TaAs2 in I4/mmm
functional: MACE-MPA-0 (machine-learned potential)
remark: without LO-TO splitting
highest optical phonon frequency at Γ: 200 cm-1
observed: TaAs2 (C2/m): highest zone-centre phonon 286 cm⁻¹ (by Raman scattering, on a single crystal)

CdS in P6_3/mmc
functional: revPBE+D3(BJ)
relative energy vs. the wurtzite polymorph: 44.37 meV per atom

ScInN2 in P3m1, -2% biaxial strain in the (0001) plane
functional: GGA-PBEsol
cell length a: 3.463 Å
c: 5.593 Å
mass per unit volume: 5.369 g/cm³
average nearest-neighbor distance ⟨d_NN⟩: 2.097 Å
shortest center-to-vertex distance in the Sc coordination polyhedron: 2.083 Å
longest Sc bond length in the first coordination shell: 2.086 Å

GaAl2P2Sb in P3m1
functional: PET-OMat-S (machine-learned potential)
remark: without LO-TO splitting
highest optical phonon frequency at Γ: 405 cm-1

CsO in P63/mmc
functional: GGA-PBEsol
lowest zone-centre optic mode frequency (negative when imaginary): 36.94 cm-1

W in Im-3m, -3% biaxial strain in the (001) plane
functional: GGA-PBE
Drude plasma energy ħω_p along the c axis: 8.069 eV
ρ × λ (directional average): 7.063 10⁻¹⁶ Ω m²
ρ_0λ within the basal plane: 6.998 10⁻¹⁶ Ω m²
ρ_0 × λ (∥ c): 7.197 10⁻¹⁶ Ω m²
observed: W (Im-3m): product of resistivity and mean free path 10.1 10⁻¹⁶ Ω m² (film, by Fuchs' model, Fuchs-Sondheimer fit of resistivity against thickness); unstrained W (Im-3m): plasma energy 6.2 eV (295 K, Drude fit)

Mg3PbSe4 in P-43m
functional: rev-vdW-DF2
harmonic mean of the directional hole effective masses: 0.709 mₑ

Li in Im-3m, -1.5% biaxial strain in the (111) plane
functional: PET-OMat-S (machine-learned potential)
cell volume per atom: 20 Å3/atom
observed: unstrained Li (Im-3m): volume 21.05 Å³/atom (20 K, diffraction)